Au-In-Sn-Bi compound Au4In4SnBi in P3m1, 2 + 2 superlattice by PBEsol → mean atomic volume 24 Å3/atom
YGe2 (yttrium germanide) in P6/mmm by HSE06 → formation energy -0.5 eV per atom
Co-Al-Ga compound Co6AlGa in P4/nmm, 2 + 2 superlattice by PBEsol+DMFT → max. long-lived d moment (PM state) 0.887 μ_B, max. instantaneous d moment 1.616 μ_B, m*/m_band 2.097
zinc-blende ZnSe in F-43m by PBEsol+D3(BJ) → effective mass of electrons 0.10 m0 [lab value: electron mass 0.17 m_e (zincblende, 300 K, density-of-states)]
Ca-Mg-Ga compound Ca2MgGa7 in P-4m2 by PBEsol → formation energy -0.4 eV per atom
Nb-V-Pd compound Nb5V5Pd2 in Pmmm, 1 + 1 superlattice by r²SCAN → electronic DOS in a window of about ±0.4 eV centered on the Fermi energy 1.118 states/eV per atom
scheelite-type BaMoO4 in I41/a by HSE06 → calculated band gap E_g 5.7 eV [lab value: band gap 4.43 eV (Urbach fit of absorption edge)]
Cr-Mn-Al compound Cr2Mn3Al in P4/mmm by optB86b-vdW → mean atomic volume 11 Å3/atom
Co2Cr2GeSi in P-3m1, 2 + 2 superlattice by PET-OMat-S (machine-learned potential) → Hill shear modulus 59.44 GPa, Hill Young's modulus E_H 159.7 GPa, Hill-averaged Poisson ratio 0.344, longitudinal wave speed c_L in a polycrystal 5.751 km/s, polycrystalline shear wave velocity 2.808 km/s, elastic Debye temperature θ_D 412.0 K
Ni8N (nickel nitride) in Fm-3m by HSE06 (remark: doubtful: it includes the strain energy of another functional's geometry) → formation energy 0.1 eV per atom
CsRbMgCdSb2 in Pm, 2 + 2 superlattice by r²SCAN → hole eff. mass (directional harmonic avg.) 0.442 m0, Hill shear modulus 11.28 GPa, Hill Young's modulus E_H 28.40 GPa, Hill-averaged Poisson ratio 0.259, longitudinal wave speed c_L in a polycrystal 2.737 km/s, polycrystalline shear wave velocity 1.561 km/s
Pd4STe in P-6m2, 1 + 1 superlattice by LDA → formation energy -0.2 eV per atom
ScInSe2 (scandium indium selenide) in R3m by PBEsol → formation energy -1.2 eV per atom
C2HfSi in Pmc21 by PET-MAD-S 1.6 (machine-learned potential) → formation energy -0.3 eV per atom
Sr-Ag-Hg-Bi compound Sr2AgHgBi2 in P3m1, 2 + 2 superlattice by PET-MAD-S 1.6 (machine-learned potential) → mean atomic volume 31 Å3/atom
Cr2TiTe4 (chromium titanium telluride) in C2/m by PBEsol → formation energy -0.3 eV per atom
AgInSe2 in R3m by r²SCAN → mean atomic volume 28 Å3/atom [lab value: AgInSe2 (I-42d): volume 27.00 Å³/atom (diffraction)]
PbAt2, sheet, two layers, turned 180°, At over Pb by rev-vdW-DF2 → interlayer binding energy of the bilayer 0.202 J/m2
AsPTa2 in Pmm2, 2 + 2 superlattice by PET-OMat-S (machine-learned potential) → Hill shear modulus 104.0 GPa, Hill Young's modulus E_H 263.9 GPa, Hill-averaged Poisson ratio 0.268, longitudinal wave speed c_L in a polycrystal 5.326 km/s, polycrystalline shear wave velocity 2.996 km/s, elastic Debye temperature θ_D 387.9 K
AlCu3GaHf2Ni in P3m1, 2 + 2 superlattice by r²SCAN → electronic DOS in a window of about ±0.4 eV centered on the Fermi energy 0.396 states/eV per atom
Ti-Pd compound TiPd2 in I4/mmm by SevenNet-0 (machine-learned potential) → mean atomic volume 16 Å3/atom
K2TaNbO6 (potassium tantalum niobium oxide) in R3m, 1 + 1 superlattice by HSE06 → onset of the high-absorption region (α ≥ 10/μm) 4.496 eV, RI at 589 nm 2.131, absorption index k at 589 nm 0.000 [lab value: KTa0.5Nb0.5O3 (alloy): refractive index 2.275 (film, at 488 nm)]
AlCo2CuGaTi in Pmc21, 2 + 2 superlattice by r²SCAN → formation energy -0.3 eV per atom
wurtzite CSi by GFN1-xTB (tight binding) → mean atomic volume 11 Å3/atom [lab value: volume 10.34 Å³/atom (diffraction)]
fluorite-type Al2Pt by PBEsol → electronic DOS in a window of about ±0.4 eV centered on the Fermi energy 0.393 states/eV per atom, Hill shear modulus 41.98 GPa, Hill Young's modulus E_H 114.5 GPa, C11 186.9 GPa, C12 116.1 GPa, C44 47.03 GPa
Sc-Ti-Au compound ScTiAu2 in Pmm2, 3 + 3 superlattice by PBEsol → bulk modulus K 129 GPa
AsB4P2Sb in Pm, 2 + 2 superlattice by HSE06 → effective mass of electrons 0.30 m0
V-Pt compound VPt in P4/mmm by TM → electronic DOS in a window of about ±0.4 eV centered on the Fermi energy 0.799 states/eV per atom
ramsdellite O2Ti in Pnma by HSE06 → calculated band gap E_g 4.1 eV [lab value: O2Ti (phase not stated): band gap 3.2 eV (pure)]
WRh2Ni in Amm2 by PET-OMat-S (machine-learned potential) → formation energy -0.2 eV per atom
CaCo2GeSi in I4mm by SevenNet-l3i5 (machine-learned potential) → C44 51.53 GPa, Hill-averaged Poisson ratio 0.298, longitudinal wave speed c_L in a polycrystal 5.447 km/s, polycrystalline shear wave velocity 2.922 km/s, elastic Debye temperature θ_D 388.5 K
Ta-Nb-V compound TaNbV4 in F-43m by r²SCAN → formation energy -0.1 eV per atom